the sodium nickel titanium oxide Na2NiTiO4 (P2/m) (under biaxial strain of +1.5% in the (100) plane) was studied in CHGNet 0.3.0 (machine-learned potential), where its volume equals 11.0 Å³ per atom. Within PBEsol, orthorhombic dinickel silicide (uniaxially strained by +2% along [100]) is found to have a longest distance from Ni to its first shell of neighbours of 2.746 Å and a mean transverse strain of -0.614 %. Within HSE06@PBE, the magnesium cadmium tin oxide MgCdSn2O6 (R3) (at p = 10 GPa) is found to have a theoretical band gap of 3.65 eV. Within r²SCAN+rVV10, CuTaO3 (Cmcm) (remark: doubtful: it relaxed to a cell whose proportions differ from the given one's by over 8%) is found to have a theoretical band gap of 1.38 eV. In the lab, CuTaO3 (R-3c) shows a band gap of 2.23 eV (powder, diffuse reflectance). the vanadium niobium carbide V2Nb4C3 (P-3m1) was studied in PBE, where its theoretical band gap equals 0.00 eV. the scandium hafnium zirconium oxide Sc4HfZrO10 (Amm2) was studied in MACE-MPA-0+D3(BJ) (machine-learned potential) (remark: without LO-TO splitting), where its highest zone-center phonon equals 727 cm⁻¹. α-tantalum hemicarbide (P-3m1) (at p = 5 GPa) was studied in PBE, where its theoretical band gap equals 0.00 eV. Experimentally, Ta2C (P-3m1) at ambient pressure has a band gap of 0 eV (a metal, no gap). HfFe6Ga6 (Immm) (+1.5% biaxial strain in the (001) plane) was studied in LDA, where its density of states within about 0.4 eV of the Fermi level equals 0.686 states/eV per atom, its spin polarisation near the Fermi level equals -27.50 %, its largest spin moment on one atom equals 1.685 μB, its energy relative to the unstrained cell equals 5.872 meV/atom and its mean in-plane stress, positive in tension equals 4.993 GPa. Within r2SCAN, the hafnium zirconium tantalum selenide Hf2ZrTaSe8 (P2/m) (remark: doubtful: it includes the strain energy of another functional's geometry) is found to have a formation energy of -1.37 eV per atom. the thallium iron oxide Tl6FeO4 (P63mc) was studied in PBE+U, where its magnetic moment equals 0.36 μB per atom. the gallium aluminum oxide Ga3AlO6 (R32) (R32 chemical order, 38% hetero-pairs) was studied in GFN1-xTB (tight binding), where its energy relative to the R3 order equals 2.262 meV/atom. ZnCr4GeC2 (P-6m2) was studied in PBEsol, where its formation energy equals -0.12 eV per atom. MgZnTe2 (P3m1) was studied in PBEsol, where its theoretical band gap equals 1.26 eV. intermetallic ThCoGa4 (Cmcm) was studied in r2SCAN, where its volume equals 17.6 Å³ per atom. Within MACE-MPA-0+D3(BJ) (machine-learned potential), the silver aluminum platinum oxide AgAlPt3O8 (R3m) (under biaxial strain of +1% in the (0001) plane) is found to have a volume of 12.0 Å³ per atom. the strontium iron oxide Sr3Fe2O5 (Immm) (under biaxial strain of -0.5% in the (001) plane) was studied in PBEsol, where its volume equals 13.3 Å³ per atom.